Mg<sub>2</sub>SnSiP<sub>4</sub> (space group I-4, tetragonal) was studied in SCAN0, where its computed minimum direct band gap equals 3.124 eV.

Ruddlesden-Popper dibarium stannate (uniaxial [100] strain of +4.5%, laterally clamped) was studied in MS1, where its computed minimum direct band gap equals 3.227 eV.

Within DFT-HSE06, wurtzite cadmium(II) telluride (space group P6<sub>3</sub>mc, hexagonal) is found to have a computed minimum direct band gap of 1.540 eV. As measured, CdTe (P63mc) has a band gap of 1.47 eV (film, UV-Vis absorption).

Within DFT-r2SCAN, gamma-dimagnesium silicate (+3% (110) biaxial strain, out-of-plane dimension fixed) is found to have a computed minimum direct band gap of 5.241 eV. In the lab, unstrained Mg2SiO4 (forsterite, Pnma) shows an optical gap of 7.5 eV (single crystal, onset of absorption, possibly excitonic, band gap may be higher, optical transmission).

TiZrSnS6 (space group Cm) (+1.6% biaxial strain in the (001) plane, other dimensions held) was studied in mBJ, where its computed minimum direct band gap equals 1.315 eV.

Ge5Si (space group I-4m2) was studied in DFT-r2SCAN, where its computed minimum direct band gap equals 0.732 eV.

Within LAK, α-SnS (space group Pnma) (-0.75% biaxial strain in the (001) plane) is found to have a computed minimum direct band gap of 1.663 eV. When unstrained SnS (orthorhombic, Pnma) is measured, the smallest direct gap is 1.3 eV.

MgPb<sub>2</sub>Se<sub>3</sub> (space group P-3m1, trigonal) was studied in vdW-DF-C09, where its computed minimum direct band gap equals 0.703 eV.

Within HISS, Be<sub>2</sub>Ge<sub>2</sub>BiSb<sub>3</sub> (space group C2, monoclinic) is found to have a computed minimum direct band gap of 1.014 eV.

P<sub>2</sub>OS<sub>2</sub> (space group Cmc2<sub>1</sub>, orthorhombic) was studied in HISS, where its computed minimum direct band gap equals 2.589 eV.

Fr<sub>2</sub>AsCl<sub>5</sub> (space group I4mm, tetragonal) (+1.5% (001) biaxial strain) was studied in Hartree-Fock, where its computed minimum direct band gap equals 10.33 eV.

chalcopyrite zinc tin diphosphide (space group I-42d, tetragonal) was studied in DFT-HSE06, where its computed minimum direct band gap equals 1.682 eV. In the lab, it shows a band gap of 1.45 eV (chalcopyrite, 300 K, direct, undoped).

NaRhSe2 (space group R-3m) was studied in DFT-PBEsol, where its computed minimum direct band gap equals 0.686 eV.

Within DFT-HSE06, HfTiPtS<sub>6</sub> (space group P3m1, trigonal) is found to have a computed minimum direct band gap of 1.183 eV.

Within revPBE0, NaPS<sub>2</sub> (space group C2/c, monoclinic) is found to have a computed minimum direct band gap of 2.879 eV.

Within DFT-HSE06, InBPSb (space group R3m, rhombohedral) (-0.5% [0001] uniaxial strain) is found to have a computed minimum direct band gap of 1.257 eV.